DFT results

1. Y2HfN3 (P-3m1), Zr substituting for Hf, 1 in 4: r2SCAN lattice parameter a 3.352 Å, cell parameter along the c axis 8.304 Å, average distance from the dopant site to its 6 nearest neighbors 2.312 Å, volumetric strain based on volume per atom 0.357 %
2. chalcopyrite AgAlS2: PBEsol+D3 cell volume per atom 20.4 Å^3/atom; vs expt.: volume = 20.80 Å³/atom (diffraction)
3. beta-InSe, substitutional manganese impurity at the indium site, substitution level 1/16: rev-vdW-DF2 theoretical ε(lowest unoccupied) − ε(highest occupied) 0.000 eV
4. Au5 Hf1 (Cmmm): TASK theoretical electronic band gap 0.00 eV
5. (100)-oriented Ba1 Cu1 Si1 surface (P4/nmm), 10.4 Å thick film: rVV10 mean density of states in a window of roughly ±0.2 eV centred on E_F 0.459 states/eV per atom
6. β-MoGe2 (I4/mmm), substitutional niobium impurity at the molybdenum site, substitution level 1/9: r2SCAN energy of substitution -0.39 eV
7. Ru3 Sc2 Si3 Ti1 (Amm2): MACE-MPA-0 (machine-learned potential) wavenumber of the lowest-lying optical phonon at the Brillouin zone centre (negative if imaginary) 120.4 cm-1
8. Cs2NaYCl6 (Fm-3m), S substituting for Cl, 1 in 24: r2SCAN net μ_spin per cell 1 μ_B
9. (100)-oriented Al1 Mg2 Na1 S4 surface (I-42m), 15.0 Å thick film: HISS E_vac − E_CBM 3.50 eV
10. Pd7AlGe2 (I4/mmm): PBEsol bulk elastic modulus 175 GPa
11. F5 Ga1 Ti1 (C2/c), neutral antisite gallium on the titanium sublattice, 28 atoms per supercell: PBEsol net μ_spin per cell 1 μ_B, largest on-site spin moment 0.214 μ_B
12. (11-20)-oriented Ca1 La2 O6 Zr1 surface (R-3), 11.9 Å thick film: PBEsol surface formation energy 0.94 J m-2
13. Nb1 Pt9 Sc2 (P4/mmm), substitutional nickel impurity at the platinum site (site 2 of 4), substitution level 1/18: r2SCAN+rVV10 energy of substitution 0.85 eV
14. Ba2TiSe4, (100) film, about 7 Å thick (on the ordered crystal's own axes): r2SCAN (remark: doubtful: the smearing may have much effect on the result) E_vac − E_CBM 4.12 eV
15. As1 P1 Se2 Y4 (P2/m): r2SCAN lattice parameter a 7.032 Å, unit cell dimension b 4.057 Å, cell parameter along the c axis 7.104 Å
16. Ba3 Ge2 O9 Si1 (R-3m): AM05 theoretical electronic band gap 1.72 eV